Computed values

Q: What does mBEEF give for FePdNi (I4mm)?
A: The computed electronic band gap is 0.0 eV.

Task: estimate the HISS result for ScCo2Sn (Fm-3m) (under 5 GPa pressure) (remark: doubtful; without LO-TO splitting).
Answer: top zone-centre optical mode 283 cm-1

Q: What does HSE give for AlB2-type YB2 (P6/mmm)?
A: The DOS near EF (about ±0.4 eV) is 0.236 states/eV per atom.

Q: What does DD-RSH-CAM give for Al2SiSe (I-42d)?
A: The computed electronic band gap is 1.8 eV.

Task: estimate the HSE result for BaSe2 (C2/c).
Answer: computed electronic band gap 1.7 eV

Q: What does optB88-vdW give for HfCo3Zn2 (P4/mmm) (in the VCo3Zn2 lattice)?
A: The computed electronic band gap is 0.0 eV.

Task: estimate the HSE result for CuPd2In (Fm-3m).
Answer: DOS near EF (about ±0.2 eV) 0.328 states/eV per atom and average Fermi velocity 9.962 10⁵ m/s

Task: estimate the r²SCAN result for Zr4Au (I4/mmm).
Answer: DOS near EF (about ±0.2 eV) 0.888 states/eV per atom, Drude ħω_p (rms average over x, y and z) 3.280 eV, c-axis Drude plasma frequency 2.806 eV, product of resistivity and electron mean free path, averaged over directions 17.16 10⁻¹⁶ Ω m², resistivity–mean free path product in the basal plane 15.16 10⁻¹⁶ Ω m² and out-of-plane (c-axis) ρλ product 23.32 10⁻¹⁶ Ω m²

Task: estimate the PBE0 result for calcium titanium oxide (R-3).
Answer: volume per atom 12 Å³ per atom
Measurements on CaTiO3 (Pnma) find a volume of 11.18 Å³/atom (298 K, diffraction).

Q: What does PET-OMat-S (machine-learned potential) give for Cu3VS2Te2 (Cmm2)?
A: The lowest optical phonon frequency at Γ (imaginary shown as negative) is 69.66 cm-1.

Task: estimate the r²SCAN result for GaAl3AsSb3 (P3m1) (+2.4% uniaxial strain along [0001]).
Answer: volume per atom 28 Å³ per atom

Task: estimate the CAM-B3LYP result for LaFeF6 (Fm-3m) (under biaxial strain of +1.6% in the (110) plane, other dimensions fixed).
Answer: lowest optical phonon frequency at Γ (imaginary shown as negative) 57.91 cm-1

Task: estimate the r²SCAN+D3(BJ) result for Th3S3H3IBr2 (Cm).
Answer: S-site bond length averaged over the 6 nearest neighbours 2.835 angstrom

Task: estimate the GGA-PBEsol result for Hf2ZrS6 (Cm).
Answer: computed lowest direct bandgap 0.981 eV

Q: What does HISS give for CdSn2I6 (C2/m) (+1% strain along the [100] axis, no transverse cell relaxation)?
A: The computed lowest direct bandgap is 2.800 eV.

Q: What does r²SCAN give for HfZr2Cu (P4/mmm) (+0.8% biaxial strain parallel to (001))?
A: The relative change in the (001) interplanar spacing is -0.919 %.